In2AlSbAs2 (P3m1) (-1.6% biaxial strain in the (0001) plane) was studied in GGA-PBEsol, where its a-axis lattice constant equals 4.242 angstrom, its c equals 10.69 angstrom, its D_calc equals 5.265 g/cc, its average nearest-neighbour interatomic distance equals 2.571 angstrom, its minimum first-shell coordination distance d_min of As equals 2.454 angstrom and its maximum distance from As to its first-shell neighbors equals 2.630 angstrom.

tungsten phosphide (#187) ((0001)-plane biaxial strain: -1.5%) was studied in GGA-PBEsol, where its a-axis lattice constant equals 3.164 angstrom, its c equals 3.228 angstrom, its D_calc equals 12.74 g/cc, its average nearest-neighbour interatomic distance equals 2.438 angstrom, its minimum first-shell coordination distance d_min of P equals 2.438 angstrom and its maximum distance from P to its first-shell neighbors equals 2.438 angstrom. As measured, unstrained WP (MnP-type, Pnma) has a density of 12.3 g/cm³.

In2CuBi (#225) (at 8 GPa) was studied in GGA-PBEsol, where its a-axis lattice constant equals 6.980 angstrom, its D_calc equals 9.810 g/cc, its average nearest-neighbour interatomic distance equals 3.022 angstrom and its average of the 8 shortest interatomic distances from the In site equals 3.022 angstrom.

GaVTe4 (#10) was studied in PBE+D3(BJ), where its a-axis lattice constant equals 6.341 angstrom, its b-axis lattice constant equals 3.351 angstrom, its c equals 7.270 angstrom, its D_calc equals 6.826 g/cc, its average nearest-neighbour interatomic distance equals 2.716 angstrom and its lattice angle β of the conventional cell equals 96.41 deg.

Within PBE+U, Rb2Nb4V2O13 (C2/m) is found to have an a-axis lattice constant of 16.23 angstrom, a b-axis lattice constant of 4.046 angstrom, a c of 9.652 angstrom and a lattice angle β of the conventional cell of 99.70 deg.

Within PBE+D3(BJ), WMoS2Se2 (#187) (uniaxial [1-100] strain of -0.5%) is found to have an a-axis lattice constant of 3.201 angstrom, a c of 12.41 angstrom, a D_calc of 7.545 g/cc, an average nearest-neighbour interatomic distance of 2.465 angstrom, a minimum first-shell coordination distance d_min of Mo of 2.410 angstrom and a maximum distance from Mo to its first-shell neighbors of 2.414 angstrom.

Within GGA-PBE, Cu2ZnO4 (#141) is found to have an a-axis lattice constant of 5.496 angstrom, a c of 10.81 angstrom, a D_calc of 5.217 g/cc, an average nearest-neighbour interatomic distance of 1.882 angstrom, a minimum first-shell coordination distance d_min of Cu of 1.864 angstrom and a maximum distance from Cu to its first-shell neighbors of 1.864 angstrom.

InGaAs2 (#156) was studied in GGA-PBEsol, where its a-axis lattice constant equals 4.142 angstrom, its c equals 6.850 angstrom, its D_calc equals 5.456 g/cc and its average nearest-neighbour interatomic distance equals 2.503 angstrom.

Within GGA-PBEsol, Ta5Nb (#10) is found to have an a-axis lattice constant of 2.835 angstrom, a b-axis lattice constant of 4.641 angstrom, a c of 8.047 angstrom, a D_calc of 15.65 g/cc, an average nearest-neighbour interatomic distance of 2.831 angstrom and a lattice angle β of the conventional cell of 90.04 deg.

molybdenum was studied in GGA-PBE, where its a-axis lattice constant equals 3.162 angstrom, its D_calc equals 10.08 g/cc and its average nearest-neighbour interatomic distance equals 2.738 angstrom. In the lab, Mo (Im-3m) shows a = 3.146 Å (X-ray powder camera) and a density of 10.22 g/cm³ (at STP).

A sheet of titanium trichloride was studied in r2SCAN meta-GGA, where its a-axis lattice constant equals 6.173 angstrom, its average nearest-neighbour interatomic distance equals 2.424 angstrom and its thickness t measured between outermost atomic centres equals 2.770 angstrom.

LiH2N (#138) was studied in PBE+D3(BJ), where its a-axis lattice constant equals 3.564 angstrom, its c equals 8.769 angstrom, its D_calc equals 1.369 g/cc and its average nearest-neighbour interatomic distance equals 1.291 angstrom. As measured, LiH2N (tetragonal, I-4) has a density of 1.18 g/cm³.

In2MnSnTe4 (I-42m) was studied in GGA-PBEsol, where its a-axis lattice constant equals 8.275 angstrom, its c equals 6.803 angstrom, its D_calc equals 6.515 g/cc, its average nearest-neighbour interatomic distance equals 2.894 angstrom, its minimum first-shell coordination distance d_min of Mn equals 2.708 angstrom and its maximum distance from Mn to its first-shell neighbors equals 2.708 angstrom.

Within GGA-PBE, FeAsS (P21/c) (-1.5% biaxial strain in the (100) plane) (remark: doubtful) is found to have an a-axis lattice constant of 5.750 angstrom, a b-axis lattice constant of 5.582 angstrom, a c of 5.671 angstrom, a D_calc of 6.392 g/cc, an average nearest-neighbour interatomic distance of 2.235 angstrom and a minimum first-shell coordination distance d_min of S of 2.177 angstrom. Measurements on FeAsS (P21/c) find a = 5.761, b = 5.684, c = 5.767 Å (single crystal, 298 K, single-crystal X-ray diffraction, on the paper's own axes). Measurements on unstrained FeAsS (arsenopyrite, P21/c) find a density of 6.1 g/cm³ (298 K).

Within GGA-PBEsol, GaVCGe (P3m1) (remark: doubtful) is found to have an a-axis lattice constant of 3.217 angstrom and a maximum distance from C to its first-shell neighbors of 2.023 angstrom.

1T-SnSSe was studied in PBE+D3(BJ), where its a-axis lattice constant equals 3.753 angstrom, its c equals 5.908 angstrom, its D_calc equals 5.293 g/cc and its average nearest-neighbour interatomic distance equals 2.643 angstrom.

CoWP (#62) ((001)-plane biaxial strain: +3%) was studied in GGA-PBE, where its a-axis lattice constant equals 5.962 angstrom, its b-axis lattice constant equals 3.866 angstrom, its c equals 6.593 angstrom, its D_calc equals 11.96 g/cc, its average nearest-neighbour interatomic distance equals 2.252 angstrom and its minimum first-shell coordination distance d_min of W equals 2.365 angstrom.

Within GGA-PBEsol, ScCrH2 (#47) (uniaxial [001] strain of -1%) is found to have an a-axis lattice constant of 2.976 angstrom, a b-axis lattice constant of 3.198 angstrom, a c of 4.190 angstrom, a D_calc of 4.121 g/cc, an average nearest-neighbour interatomic distance of 1.811 angstrom and a minimum first-shell coordination distance d_min of H of 1.756 angstrom.

Within GGA-PBE, Tb2Co3Ga9 (Cmcm) is found to have an a-axis lattice constant of 12.76 angstrom, a b-axis lattice constant of 7.403 angstrom and a c of 9.449 angstrom.

Within r2SCAN+D3(BJ), MgSn5O6 (#99) ((001)-plane biaxial strain: +1.5%) is found to have an a-axis lattice constant of 3.877 angstrom, a c of 14.03 angstrom, a D_calc of 5.620 g/cc, an average nearest-neighbour interatomic distance of 2.170 angstrom, a minimum first-shell coordination distance d_min of Mg of 1.980 angstrom and a maximum distance from Mg to its first-shell neighbors of 1.980 angstrom.

Within GGA-PBE, MgCoO2 (#8) ((100)-plane biaxial strain: -0.5%) is found to have an a-axis lattice constant of 5.686 angstrom, a b-axis lattice constant of 3.258 angstrom, a c of 5.129 angstrom, a D_calc of 4.028 g/cc, an average nearest-neighbour interatomic distance of 1.955 angstrom and a minimum first-shell coordination distance d_min of Co of 1.951 angstrom.

Within GGA-PBE, MgCoAu (Amm2) (at 5 GPa) is found to have an a-axis lattice constant of 4.285 angstrom, a b-axis lattice constant of 8.456 angstrom, a c of 4.974 angstrom, a D_calc of 10.33 g/cc, an average nearest-neighbour interatomic distance of 2.581 angstrom and a minimum first-shell coordination distance d_min of Mg of 2.650 angstrom.

Within GGA-PBEsol, Na2CdHfO4 (#119) (at 3 GPa) is found to have an a-axis lattice constant of 4.385 angstrom, a c of 9.980 angstrom, a D_calc of 6.938 g/cc, an average nearest-neighbour interatomic distance of 2.146 angstrom and an average of the 6 shortest interatomic distances from the Hf site of 2.141 angstrom.

WPF (P-6m2) was studied in rev-vdW-DF2, where its a-axis lattice constant equals 2.832 angstrom, its c equals 12.95 angstrom, its D_calc equals 8.632 g/cc and its average nearest-neighbour interatomic distance equals 2.415 angstrom.